Calculated properties

According to r2SCAN, CrHfF6 (space group I4/mmm) (magnetic moments reversed on every other (110) plane) has an a-axis lattice constant of 5.843 Å, a c-axis lattice parameter of 8.005 Å, a ρ of 4.193 g/cm^3 and a mean distance to the closest neighbouring atom of 1.988 Å.
At the PBE+U level, Pb2CdV6O18 (space group R3m) shows an a-axis lattice constant of 10.03 Å and a c-axis lattice parameter of 11.77 Å.
At the r2SCAN level, AuVS2 (space group R-3m) (at 15 GPa) shows an a-axis lattice constant of 3.051 Å, a c-axis lattice parameter of 22.46 Å, a ρ of 8.586 g/cm^3 and a mean distance to the closest neighbouring atom of 2.284 Å.
At the HSE06 level, tetragonal SrSnO3 (under biaxial strain of -1.5% in the (001) plane) shows an a-axis lattice constant of 5.590 Å, a c-axis lattice parameter of 8.306 Å, a ρ of 6.508 g/cm^3, a mean distance to the closest neighbouring atom of 2.147 Å, a distance from oxygen to the closest atom in its first coordination shell of 2.026 Å and a longest O–neighbour distance in the first coordination sphere of 2.076 Å. As measured, unstrained SrSnO3 (orthorhombic, Pnma) has a density of 6.56 g/cm³ (powder, X-ray density).
According to PBEsol, La2Ni3ZnSb4 (space group P-4m2) (uniaxial strain ∥ [110]: -1%) has an a-axis lattice constant of 4.488 Å, a c-axis lattice parameter of 10.08 Å, a ρ of 8.230 g/cm^3, a mean distance to the closest neighbouring atom of 2.697 Å, a distance from antimony to the closest atom in its first coordination shell of 2.480 Å and a longest Sb–neighbour distance in the first coordination sphere of 2.629 Å.
At the r2SCAN+D3(BJ) level, C6H3Cl2NO2 (space group P21/m) shows an a-axis lattice constant of 3.791 Å, a lattice parameter b of 13.61 Å, a c-axis lattice parameter of 6.797 Å, a ρ of 1.825 g/cm^3, a mean distance to the closest neighbouring atom of 1.269 Å and a β angle of the conventional unit cell of 95.30 degrees. When it is measured, a = 3.812, b = 13.645, c = 6.898 Å (single crystal, 100 K, single-crystal X-ray diffraction, on the paper's own axes).
At the r2SCAN+rVV10 level, Ge3Bi2Te6 (space group R3m) (at 4 GPa) shows an a-axis lattice constant of 4.139 Å, a c-axis lattice parameter of 61.85 Å, a ρ of 7.606 g/cm^3, a mean distance to the closest neighbouring atom of 2.898 Å, a distance from germanium to the closest atom in its first coordination shell of 2.765 Å and a longest Ge–neighbour distance in the first coordination sphere of 2.781 Å. Measurements on Ge3Bi2Te6 (R3m) at ambient pressure find a density of 7.15 g/cm³ (directly measured density). Measurements on Ge3Bi2Te6 (R3m) at ambient pressure find a = 4.273 Å (powder X-ray diffraction).
According to PBEsol, Fe2PtNiN (space group P4/mmm) (at 10 GPa) has an a-axis lattice constant of 3.746 Å, a c-axis lattice parameter of 3.740 Å, a ρ of 12.01 g/cm^3, a mean distance to the closest neighbouring atom of 2.026 Å, a distance from nitrogen to the closest atom in its first coordination shell of 1.870 Å and a longest N–neighbour distance in the first coordination sphere of 1.873 Å.
At the r2SCAN level, BaPdRhGe2 (space group F222) (at 1.5 GPa) shows an a-axis lattice constant of 6.254 Å, a lattice parameter b of 11.72 Å, a c-axis lattice parameter of 17.55 Å, a ρ of 7.619 g/cm^3, a mean distance to the closest neighbouring atom of 2.634 Å and a distance from palladium to the closest atom in its first coordination shell of 2.472 Å.
According to HSE06+D3, HfSn2S2Se4 (space group Cm) has an a-axis lattice constant of 14.34 Å, a lattice parameter b of 3.735 Å, a c-axis lattice parameter of 8.959 Å, a ρ of 5.744 g/cm^3, a mean distance to the closest neighbouring atom of 2.617 Å and a β angle of the conventional unit cell of 106.4 degrees.
According to r2SCAN, rhodplumsite (Rh3Pb2S2) has an a-axis lattice constant of 5.749 Å, a c-axis lattice parameter of 13.95 Å, a ρ of 9.822 g/cm^3, a mean distance to the closest neighbouring atom of 2.473 Å, a distance from rhodium to the closest atom in its first coordination shell of 2.316 Å and a longest Rh–neighbour distance in the first coordination sphere of 2.316 Å. Measurements on Rh3Pb2S2 (R-3m) find a = 5.73 Å (rhodoplumsite, rhombohedral, natural mineral) and a density of 9.74 g/cm³ (rhodplumsite, calculated from cell, X-ray).
At the PBEsol level, Ce2HfN2S2 (space group I4/mmm) shows an a-axis lattice constant of 4.172 Å, a c-axis lattice parameter of 14.10 Å, a ρ of 7.455 g/cm^3 and a mean distance to the closest neighbouring atom of 2.380 Å.